Sr2NiTeO6 (I4/m, tetragonal)
functional: r2SCAN
density: 6.15 g cm⁻³
formation energy ΔEcp relative to the most competing phases: -35 meV atom⁻¹
cohesive energy of the solid: 4.89 eV per atom
measured: Sr2NiTeO6 (monoclinic distorted perovskite, C2/m): density 6.15 g/cm³ (X-ray density, X-ray diffraction)

Gd2SnGe2 (gadolinium tin germanide) (P4/mbm, tetragonal)
functional: r2SCAN
magnetic moment: 0.0 μB/atom

SrCu(SeO3)2 (C2/c, monoclinic)
functional: r2SCAN
remark: the magnetic order is undecided
magnetic moment: 0.0 μB/atom

Li13Al2Si2 (lithium aluminum silicide) (R-3m, rhombohedral)
functional: PBE
formation energy: -0.2 eV per atom

Ba3Al2Si2 (barium aluminum silicide) (Immm, orthorhombic)
functional: PBE
formation energy: -0.4 eV per atom

NaSrSb (sodium strontium antimonide) (P4/nmm, tetragonal)
functional: r2SCAN
density: 3.98 g cm⁻³
formation energy ΔEcp relative to the most competing phases: 25 meV atom⁻¹
cohesive energy of the solid: 2.81 eV per atom

GdNiSn (Pnma)
functional: r2SCAN
bulk modulus: 93 GPa

Ba2CuO2Br2 (P2_1/m, monoclinic)
functional: r2SCAN+rVV10
remark: the magnetic order is undecided
magnetic moment: 0.1 μB/atom

BeAl2O4 (beryllium aluminate) (P-3m1, trigonal)
functional: PBE0
computed direct band gap: 9.17 eV
density: 3.69 g cm⁻³
measured: BeAl2O4 (Pnma): density 3.7 g/cm³; BeAl2O4 (chrysoberyl, Pnma): band gap 9.0 eV (single crystal)

CuHgSI (Pna2_1, orthorhombic)
functional: r2SCAN+rVV10
formation energy: -0.3 eV per atom

Na2CuP (Cmcm)
functional: HSE06
atomic volume: 20 A^3/atom
measured: volume 20.05 Å³/atom (diffraction)

Mg-Cu-Be compound MgCu2Be3 (P6/mmm, hexagonal)
functional: r2SCAN
formation energy: -0.1 eV per atom

Sr4FeO5 (P21/m)
functional: r2SCAN+U
magnetic moment: 0.0 μB/atom

Cu2SiO4 (I4_1/amd, tetragonal)
functional: r2SCAN
atomic volume: 11 A^3/atom

RbLa2CuS6 (rubidium lanthanum copper sulfide) (Imm2, orthorhombic)
functional: r2SCAN+rVV10
atomic volume: 25 A^3/atom

Mg2ZnN2 (P63/mmc)
functional: r2SCANh
atomic volume: 12 A^3/atom

RbMo2Br4Cl3 (C2)
functional: r2SCAN+rVV10
magnetic moment: 0.6 μB/atom

TiOsP (P-62m)
functional: r2SCAN
bulk modulus: 256 GPa

UMnSiO (P4/nmm, tetragonal)
functional: r2SCAN+rVV10
atomic volume: 16 A^3/atom

Li4V3O8 (lithium vanadium oxide) (R-3m, rhombohedral)
functional: r2SCAN+U
density: 3.79 g cm⁻³
formation energy ΔEcp relative to the most competing phases: 122 meV atom⁻¹

LiCrH2 (C2/m)
functional: r2SCAN
formation energy: -0.1 eV per atom

Fe-Rh-Al compound FeRh4Al3 (Im-3m, cubic)
functional: PBE
formation energy: -0.8 eV per atom

RbNa2Zn3As3 (P63/mcm), element: Na
functional: PBEsol, harmonic
Na RMS thermal displacement per Cartesian direction at 298 K from PBEsol: 0.196 Å

CuMnSeI (Pmm2)
functional: HSE06
computed band-gap energy: 2.7 eV

GdGaTeO6 (P-31c, trigonal)
functional: PBE
formation energy: -2.0 eV per atom

TiMo2Sn (P42/mmc)
functional: r2SCAN
bulk modulus: 194 GPa

Sr2CrRuO6 (P4/mmm)
functional: r2SCAN
computed band-gap energy: 0.0 eV

Na2H2S3O10F2 (C2)
functional: r2SCAN+rVV10
computed band-gap energy: 6.4 eV

CrN (chromium nitride) (I4/mmm, tetragonal)
functional: r2SCAN
formation energy: -0.5 eV per atom
measured: CrN (Fm-3m): formation enthalpy -117 kJ/mol (298 K)

Mg3SeO6 (R-3, rhombohedral)
functional: diffusion Monte Carlo on cohesion (with LDA's fixed nodes)
DMC cohesive energy: 4.47 eV per atom

CsVMoCl6 (cesium vanadium molybdenum chloride) (P3m1, trigonal)
functional: r2SCAN+rVV10
computed direct band gap: 1.57 eV

NaLiSi2 (sodium lithium silicide) (C2/c, monoclinic)
functional: LDA
density: 1.74 g cm⁻³